formula, symmetry, case, functional, remark, formation energy per atom [eV/atom], measured
Sb₂Te₃, "Pnma, orthorhombic", -, r2SCAN+rVV10, doubtful: it includes the strain energy of another functional's geometry, -0.09, "Sb2Te3 (R-3m): formation enthalpy -14 kcal/mol (reduced to 298 K from high-temperature data, EMF)"
Zn2BiSbN4, I-4m2, -, revPBE, -, 0.59, -
K₂TeCl₆, "Fm3̄m, cubic", -, revPBE+D3, -, -1.52, -
Pb₆S₅Se, "C2/m, monoclinic", -, DFT-r2SCAN, doubtful: it includes the strain energy of another functional's geometry, -0.69, -
monoclinic AlGaO₃, "C2/m, monoclinic", -, PBE+D3(BJ), doubtful: it includes the strain energy of another functional's geometry, -2.45, -
Ba₂SrSn₃O₉, "P3̄m1, trigonal", -, DFT-PBE, -, -2.13, -
In2ScGaO6, R3, -, DFT (LDA), doubtful: it includes the strain energy of another functional's geometry, -2.45, -
WMo₂Si₆, "C222, orthorhombic", -, DFT (LDA), doubtful: it includes the strain energy of another functional's geometry, -0.48, -
Ti₅AlI₂, "I4/mmm, tetragonal", -, PET-OMat-S (machine-learned potential), doubtful: it includes the strain energy of another functional's geometry, -0.34, -
Ga2TeSe, Cm, "sheet, 1 layer", MACE-MPA-0+D3(BJ) (machine-learned potential), -, -0.35, -
ScGe₂InTe₅, "P3m1, trigonal", -, r2SCAN+rVV10, doubtful: it includes the strain energy of another functional's geometry, -0.48, -
GeBiSbSe₄, "R3m, rhombohedral", "two-dimensional structure, 1 layer", DFT (LDA), -, -0.20, -
Mn₂SbPSe₆, "R3, rhombohedral", -, rVV10, -, -0.21, -
NbRu2Al, Fm-3m, -, vdW-DF-cx, doubtful: it includes the strain energy of another functional's geometry, -0.61, -
PbTl₂GeTe₂, "R3m, rhombohedral", -, PBE+D3(BJ), -, 0.10, -
CsKH₂F₄, "I422, tetragonal", -, PET-MAD-S 1.6 (machine-learned potential), -, -2.40, -
CoAl₂, "P3̄m1, trigonal", -, DFT (LDA), doubtful: it includes the strain energy of another functional's geometry, -0.25, -
In₆AsSb₅, "Cm, monoclinic", -, LAK, doubtful: it includes the strain energy of another functional's geometry, -0.32, -
MoAl₅, "P6₃22, hexagonal", -, DFT-PBEsol, doubtful: it includes the strain energy of another functional's geometry, -0.24, -
ordered Zr₀.₅Ti₀.₅O₂, "I4̄m2, tetragonal", -, SevenNet-l3i5 (machine-learned potential), -, -3.16, "ZrTiO4 (Pbcn): formation enthalpy -2024.1 kJ/mol, or -3.4964 eV/atom (298 K)"
GeSb2Se4, R3m, "sheet, 1 layer", rev-vdW-DF2, -, -0.20, -
W₃Ge₂Si₄, "Fmm2, orthorhombic", -, DFT-PBE, doubtful: it includes the strain energy of another functional's geometry, -0.16, -
LaBiOSe₂, "P4/nmm, tetragonal", -, PBE+D3(BJ), -, -1.72, -
Ni₂B, "I4/mcm, tetragonal", -, PBE+rVV10L, doubtful: it includes the strain energy of another functional's geometry, -0.30, "formation enthalpy -63.8 kJ/mol (tetragonal, 298 K)"
MoSeTe, "Cm, monoclinic", "two-dimensional structure, 1 layer", rev-vdW-DF2, -, -0.36, -
Cs₂TiBrI₄Cl, "Cm, monoclinic", -, PET-MAD-S 1.6+D3(BJ) (machine-learned potential), -, -1.74, -
InGa₂AlSb₄, "Cm, monoclinic", -, PET-OMAD-S (machine-learned potential), -, -0.10, -
monoclinic Ga₂S₃, -, -, DFT-PBEsol, doubtful: it includes the strain energy of another functional's geometry, -0.67, "formation enthalpy -516 kJ/mol (298 K, thermochemical tables)"
ordered Sn₀.₂₅Ge₀.₆₂₅Si₀.₁₂₅, "P3m1, trigonal", -, DFT-r2SCAN, -, 0.08, -
LiZnPTe4, I-4, -, DFT-r2SCAN, doubtful: it includes the strain energy of another functional's geometry, -0.31, -
CdHgZr₂S₆, "R32, rhombohedral", -, DFT (LDA), -, -1.12, -
Zn₃Sb₂P₄, "P4̄3m, cubic", -, DFT-PBE, -, 0.17, -